orthorhombic F2GdKO (Pnma, No. 62), (100) facet by DFT-r2SCAN -> surface energy per unit area 0.5 J m-2
monoclinic Bi2Mg (C2/m, No. 12) by r²SCAN+rVV10 -> volumetric mass density 8.55 g cm⁻³, ΔE vs. competing phases 125 meV atom⁻¹, cohesive energy per atom 2.35 eV atom⁻¹, density of states at the Fermi level 0.40 per eV per atom
rhombohedral N17O4Zr19 (R3m, No. 160) by DFT-r2SCAN (remark: the magnetic order is undecided) -> net magnetic moment μ 0.0 Bohr magnetons per atom
orthorhombic Ir3Sc4Tl2 (Cmmm, No. 65) by DFT-r2SCAN -> volumetric mass density 11.05 g cm⁻³, cohesive energy per atom 5.43 eV atom⁻¹, density of states at the Fermi level 0.287 per eV per atom
rhombohedral Al31Ir32Zn (R3m, No. 160), H_i by DFT-r2SCAN -> binding energy of a single interstitial H atom -1.05 eV, volume change on inserting one H atom 3.8 Å³, M_tot(host cell + one H atom) − M_tot(host cell) 0.00 μ_B
orthorhombic NiAl (nickel monoaluminide) (Pnma, No. 62) by DFT-r2SCAN -> calculated band gap 0.0 eV [experiment: NiAl (CsCl structure, Pm-3m): band gap 0 eV (metallic, no gap)]
cubic Bi5Lu3O12 (I-43m, No. 217) by DFT-r2SCAN -> formation enthalpy -2.2 eV atom⁻¹
PdPtIn2 (Fm-3m) by r²SCAN+rVV10 -> volumetric mass density 12.74 g cm⁻³, ΔE vs. competing phases 37 meV atom⁻¹, cohesive energy per atom 4.52 eV atom⁻¹, density of states at the Fermi level 0.30 per eV per atom
Mn4GeSi3 (R3), (11-20) surface by DFT-r2SCAN -> surface energy per unit area 1.6 J m-2
Cs2InCr2HfSe8 (C2/m) by DFT-r2SCAN -> shear elastic modulus 13 GPa, Young's modulus E 33 GPa
monoclinic AgGaSTe (Cc, No. 9) by r²SCAN+rVV10 -> calculated minimum vertical gap between the valence and conduction bands 1.09 eV
beta-aluminum trihydride by DFT-HSE06 -> calculated band gap 4.3 eV [experiment: AlH3 (R-3c): optical gap 3.72 eV (powder, UV-vis diffuse reflectance absorption edge)]